Task: estimate the MACE-MPA-0 (machine-learned potential) result for UCo$_{2}$In [Fm$\bar{3}$m].
Answer: mean atomic volume 17.0 Å³/atom

Q: What does r2SCAN meta-GGA give for Ir$_{4}$CuPd$_{3}$ [Fmm2]?
A: The mean atomic volume is 14.2 Å³/atom.

Q: What does DFT (PBEsol) give for K2Mg2SbBi [P4mm]?
A: The mean atomic volume is 31.9 Å³/atom.

Task: estimate the rigid-ion Morse (force field) result for Al$_{2}$TiO$_{5}$ [Pnnm].
Answer: mean atomic volume 11.8 Å³/atom

Q: What does HSE06 hybrid DFT give for PuMg$_{2}$ [Fd$\bar{3}$m]?
A: The mean atomic volume is 26.2 Å³/atom.

Q: What does HSE06+D3 give for CCl$_{3}$F$_{3}$Si [C2/m] (uniaxial strain ∥ [100]: +2.4%)?
A: The mean atomic volume is 22.3 Å³/atom.
As measured, unstrained CCl3F3Si (C2/m) has a volume of 21.24 Å³/atom (diffraction).

Task: estimate the CHGNet 0.3.0 (machine-learned potential) result for wurtzite AlP [P6$_{3}$mc] (biaxially strained by -0.75% in the (0001) plane).
Answer: mean atomic volume 20.8 Å³/atom

Q: What does r2SCAN meta-GGA give for CoNi [P$\bar{3}$m1]?
A: The mean atomic volume is 10.6 Å³/atom.